Simulation summary

We ran HSE06@PBE on 2H-AlN and found that its theoretical band-gap energy is 5.38 eV. Experiment gives it a band gap of 6.2 eV (wurtzite, 300 K, direct).
We ran r²SCAN on the PbSbS₂Br(100) surface [C2/m, No. 12] (thickness t = 20.5 Å) and found that its theoretical band-gap energy is 0.91 eV.
We ran PBE+D3(BJ) on As_Se in MoTaS₃Se [P3m1, No. 156] (substitution level 1/4) and found that its substitution energy is 1.52 eV.
When neutral V_Hf in a sheet of HfO₂ (supercell size: 36 atoms) is calculated with GGA-PBE, the separation of the outermost nuclei along the surface normal is 2.111 Å, the average outward displacement of the defect's nearest neighbors is 0.208 Å and the largest host-atom relaxation distance is 0.209 Å.
When α′-Ag₃In [Pm-3m, No. 221] is calculated with GGA-PBE, the density of states N(E) averaged over approximately EF ± 0.4 eV is 0.313 states/eV per atom.
When O_N (next to 3 Al and 1 Ga) in Ga₅AlN₃P₃ [P3m1, No. 156] (substitution level 1/9) is calculated with revPBE (remark: doubtful: it includes the strain energy of another functional's geometry), the substitution energy is -2.05 eV.
We ran PET-OMat-S (machine-learned potential) on neutral V_S (site 2 of 4) in a sheet of W₂MoS₄Se₂ (27-atom supercell, referenced to the pure elements) and found that its formation enthalpy is 3.14 eV.
When monoclinic Cr₅Te₈ is calculated with r²SCAN, the magnetic moment is 1.12 Bohr magnetons per atom. When CrTe1.6 (alloy, C2/m) is measured, the saturation moment per atom is 0.9231 μB (saturation magnetization).
We ran GGA-PBEsol on Cd4Se2STe [Pm] and found that its ρ_calc is 5.596 g/cm3, its average nearest-neighbor distance ⟨dNN⟩ is 2.601 Å, its lattice parameter a is 6.085 Å, its lattice constant b is 4.324 Å, its c is 8.654 Å and its lattice parameter β (conventional cell) is 90.04 deg.
When Ba_Sr in SrAl₄ [I4/mmm, No. 139] (substitution level 1/5) is calculated with GGA-PBEsol, the density of states N(E) averaged over approximately EF ± 0.4 eV is 0.292 states/eV per atom.
We ran rev-vdW-DF2 on the AuInSeTe(11-20) surface [R3m, No. 160] (thickness t = 9.1 Å) and found that its ionization potential (IP) is 5.30 eV.
When neutral Naᵢ in Na₂SeO₄ [Fddd, No. 70] (supercell size: 28 atoms) is calculated with GGA-PBE, the net μ_spin per cell is 1 Bohr magnetons and the largest local spin magnetic moment μ_spin is 0.202 Bohr magnetons.
When Sm₂O₂Te [I4/mmm, No. 139] is calculated with r²SCAN, the magnetic moment is 2.00 Bohr magnetons per atom.
When Nb₂Br₅Cl₃ [Cm, No. 8] is calculated with vdW-DF-cx, the formation energy from the elements is -1.56 eV atom⁻¹.
When B_Ge (site 3 of 4) in Ge₂Si [P-1, No. 2] (substitution level 1/16) is calculated with AM05, the theoretical widest DOS gap near the Fermi level EF is 0.295 eV and the theoretical occupied-unoccupied gap is 0.000 eV.
When the SiCO₄(110) surface [C222₁, No. 20] (thickness t = 4.5 Å) is calculated with HSE, the theoretical band-gap energy is 8.33 eV.
We ran LAK on a (110) film of HgSe (about 9 Å thick) and found that its conduction band minimum below the vacuum level is 4.62 eV.
We ran r2SCAN+SOC on the face-centered cubic Pd(001) surface (thickness t = 17.6 Å) and found that its density of states N(E) averaged over approximately EF ± 0.2 eV is 1.973 states/eV per atom.
When the (010) surface of Cd2MnS3 [Imm2] (6.0 Å film) is calculated with GGA-PBE, the theoretical band-gap energy is 0.94 eV.
When a sheet of WMoTe4 [C2/m] (1 layer) is calculated with rev-vdW-DF2, the ionization potential (IP) is 5.00 eV.
When the (010) surface of TaNbP2 [Cm] (8.4 Å film) is calculated with GGA-PBE, the E_vac − EF is 4.66 eV.
We ran PBE+D3(BJ) on a two-dimensional crystal of Cu₃SnO₄ (remark: doubtful: it includes the strain energy of another functional's geometry) and found that its E_mix (reference: SnO and CuO sheets of the same type) is 6.681 meV/atom.
When MgCdSeS [Cm] is calculated with GGA-PBEsol, the speed of sound (longitudinal, polycrystalline) is 4.287 km/s, the isotropic aggregate VS is 1.969 km/s and the elastic Debye temperature θD is 225.0 K.
We ran DFT-LDA on the Ga₅P₄As(100) surface [Imm2, No. 44] (thickness t = 5.9 Å) and found that its conduction band minimum below the vacuum level is 5.07 eV.